Simulation summary

- TaW2N3 in P-6m2, neutral Ta vacancy, 24-atom cell, from the pure elements: GGA-PBE defect formation energy -0.01 eV
- (11-20)-oriented rhombohedral MgN2Sn surface in R3m, 5.1 Å thick layer: r2SCAN+D3(BJ) ionization potential 5.10 eV
- monoclinic CGeSi2 in Pm, neutral v_C center (next to 3 Ge and 1 Si), 32 atoms per supercell: GGA-PBE density of states within about 0.4 eV of the Fermi level 0.155 states/eV per atom
- 2H-SnS2 in P-3m1, sheet, 1 layer: HSEsol calculated smallest direct gap 2.648 eV [measured: bulk SnS2 (CdI2 type, P-3m1): smallest direct gap 2.88 eV (single crystal, forbidden direct transitions, optical absorption)]
- hexagonal OZr3 in P6322: MACE-MPA-0 (machine-learned potential) volume 18.3 Å³ per atom [measured: OZr3 (R-3c): volume 17.83 Å³/atom (diffraction)]
- TaVTe5Se3 in P1: TPSS (remark: doubtful: it includes the strain energy of another functional's geometry) energy of formation -0.33 eV per atom
- In2AlGaAs3Sb in Pm: GGA-PBEsol bulk modulus 57 GPa
- HfTaC2 in R-3m, (11-20) surface, 4.8 Å film: GGA-PBE density of states within about 0.2 eV of the Fermi level 0.460 states/eV per atom
- (0001)-oriented β-N4Sn3 surface, 6.9 Å thick layer: HSE06 hybrid DFT calculated band gap 0.87 eV [measured: bulk N4Sn3 (Fd-3m): band gap 1.6 eV (powder, soft X-ray absorption and emission spectroscopy)]
- (010)-oriented orthorhombic HfN2TiZr2 surface in Amm2, 3.8 Å thick layer: GGA-PBEsol mean distance to the nearest neighbour 2.129 Å, distance between the film's outermost nuclei 2.858 Å, shortest distance between two atoms 2.088 Å
- CoP, (100) film, about 8 Å thick: rSCAN density of states within about 0.2 eV of the Fermi level 0.559 states/eV per atom
- (100)-oriented orthorhombic NbTi surface in Cmmm, 9.7 Å thick layer: GGA-PBEsol density of states within about 0.2 eV of the Fermi level 1.434 states/eV per atom